Calculated properties

When Fe₃Ni₃Pt [I4mm] is calculated with PBEsol, the lattice parameter a is 2.558 Å and the c is 24.75 Å. We ran PBEsol on Cr₂O₆Y [P-31m] and found that its near-Fermi-level density of states (DOS, window half-width ≈ 0.4 eV) is 0.451 states/eV per atom, its spin polarisation near the Fermi level is 99.88 % and its largest local spin magnetic moment μ_spin is 1.401 Bohr magnetons. We ran r2SCAN on neutral O at an interstitial site in epsilon carbide (CFe₃) (24 atoms/cell) and found that its largest host-atom relaxation distance is 0.203 Å. When an Ag-for-Cu substitution in CuF₆Sb [P-31c] (on 1 of 6 sublattice sites) is calculated with LDA, the near-Fermi-level density of states (DOS, window half-width ≈ 0.4 eV) is 0.547 states/eV per atom. We ran r2SCAN on Pb₄S₃Se [P-1] and found that its lattice parameter a is 4.259 Å, its unit cell dimension b is 9.526 Å and its c is 11.27 Å. We ran optB86b-vdW on a Sc-for-Ca substitution in scheelite-type CaMoO₄ (on 1 of 8 sublattice sites) (remark: doubtful: it includes the strain energy of another functional's geometry) and found that its substitution energy E_sub is 0.7 eV. When GaMgSc [P6₃/mmc] is calculated with HSE12s, the near-Fermi-level density of states (DOS, window half-width ≈ 0.4 eV) is 0.238 states/eV per atom. We ran r2SCAN on HgInPd₁₀Se₂ [I4/mmm] and found that its near-Fermi-level density of states (DOS, window half-width ≈ 0.4 eV) is 0.340 states/eV per atom and its mixing energy relative to Pd₅InSe and Pd₅HgSe in the P4/mmm structure is -3.860 meV atom⁻¹. When Bi₃La₄Te [I4/mmm] is calculated with HSE06, the formation energy per atom is -1.5 eV per atom. We ran vdW-DF3-opt2 on a Mo-for-Ir substitution in CsCl-type AlIr (Mo doping level: 12.5%) and found that its near-Fermi-level density of states (DOS, window half-width ≈ 0.4 eV) is 0.382 states/eV per atom. We ran N12 on the (11-20) surface of HfZrAsP [R3m] (3.7 Å film) and found that its surface formation energy is 1.7 J m-2. When Nb₃Pt₈Ta [Immm] is calculated with HSE06 (remark: doubtful: it includes the strain energy of another functional's geometry), the formation energy per atom is -0.9 eV per atom. Measurements on NbO4Sc (P2/c) find a band gap of 4.8 eV (monoclinic wolframite-type, powder, UV-vis diffuse reflectance). When monoclinic wolframite NbO₄Sc is calculated with r2SCANh, the computed largest Eg near the Fermi energy is 4.923 eV and the computed E_LUMO − E_HOMO is 4.923 eV. We ran r2SCAN on a Pd-for-Ag substitution (next to 2 Ag, 6 Al, 2 Mo and 2 Nb) in Ag₂Al₄MoNb [Pmm2] (on 1 of 8 sublattice sites) and found that its near-Fermi-level density of states (DOS, window half-width ≈ 0.4 eV) is 0.621 states/eV per atom. When a neutral Ga vacancy (site 3 of 3) in Sc4PdGa3 [Pmm2] (32-atom cell) is calculated with r2SCAN+SOC, the near-Fermi-level density of states (DOS, window half-width ≈ 0.4 eV) is 0.739 states/eV per atom. We ran PBEsol on a neutral Ca-on-Ba antisite in Ba₂CaO₆Ru [I4/m] (30 atoms/cell) (remark: not the ground state) and found that its average outward displacement of the defect's nearest neighbors is -0.033 Å and its largest host-atom relaxation distance is 0.497 Å. When the (100) surface of InV₂ [I4/mmm] (t_film = 4.7 Å) is calculated with HSE12s, the computed VBM–CBM gap is 0.0 eV. We ran PBEsol on a neutral Ni vacancy defect (next to 6 Cu, 2 Ni and 4 Sn) in Cu₃Ni₃Sn₂ [Pmmm] (32 atoms/cell) and found that its near-Fermi-level density of states (DOS, window half-width ≈ 0.4 eV) is 0.512 states/eV per atom. We ran PBEsol on the (10-11) surface of Co₆W₇ [R-3m] (t_film = 4.1 Å) and found that its surface formation energy is 3.7 J m-2. When P substituting for O in CaGd2O4 [Fd-3m] (1 in 16) is calculated with HLE17, the net magnetic moment of the simulation cell (spin only) is 57 Bohr magnetons and the largest local spin magnetic moment μ_spin is 6.641 Bohr magnetons. We ran HISS+SOC on the (11-20) surface of KTe₂Zr [R3m] (t_film = 4.1 Å) (remark: doubtful: it includes the strain energy of another functional's geometry) and found that its surface formation energy is 0.3 J m-2. Measurements on undoped B7Mg (Imma) find a band gap of 1.9 eV (single crystal, UV-vis spectroscopy). When a Sr-for-Mg substitution (2-fold site) in B₇Mg [C2/m] (on 1 of 8 sublattice sites) is calculated with HSE06, the computed largest Eg near the Fermi energy is 2.065 eV and the computed E_LUMO − E_HOMO is 2.065 eV. We ran HSE12 on the (010) surface of Cu₂NiSn₄ [C2/m] (t_film = 6.2 Å) and found that its computed VBM–CBM gap is 0.0 eV. We ran PBEsol+DMFT on Nb substituting for Si in β-Sr2SiO4 [P21/c] (1 in 4) and found that its maximum dynamically screened moment of a d shell in the paramagnetic state is 0.759 Bohr magnetons and its largest instantaneous d-shell magnetic moment is 1.505 Bohr magnetons.